Computed values

- Cu$_4$AlGa$_3$O$_8$ (space group P-3m1): MACE-MPA-0 (machine-learned potential) bulk modulus 143 GPa
- HfSiC$_2$ (space group P-6m2): rev-vdW-DF2 bulk modulus 153 GPa
- In$_7$P$_5$As$_2$ (space group R3m): MACE-MPA-0 (machine-learned potential) bulk modulus 64 GPa
- rock-salt ScN (space group Fm-3m): rVV10 bulk modulus 198 GPa; vs experiment: bulk modulus = 221 GPa (powder, synchrotron XRD in a diamond anvil cell to 53.9 GPa)
- KBa$_4$Bi$_3$O (space group I4/mcm): r2SCAN+D3(BJ)-ATM bulk modulus 27 GPa
- Pd (space group Fm-3m): PBE bulk modulus 170 GPa; vs experiment: bulk modulus = 184 GPa (fcc)
- hunchunite (Au$_2$Pb): PBEsol bulk modulus 106 GPa
- SrCaSn2O6 (space group P4/mmm): SevenNet-l3i5 (machine-learned potential) bulk modulus 147 GPa
- B2 YAu: r2SCAN bulk modulus 94 GPa
- In$_2$GaSb$_3$ (space group Imm2): PBEsol bulk modulus 45 GPa
- Li$_2$VSe$_2$ (space group P-4m2): PET-OMat-S (machine-learned potential) bulk modulus 29 GPa
- Al$_2$PAs (space group R3m): PBEsol bulk modulus 79 GPa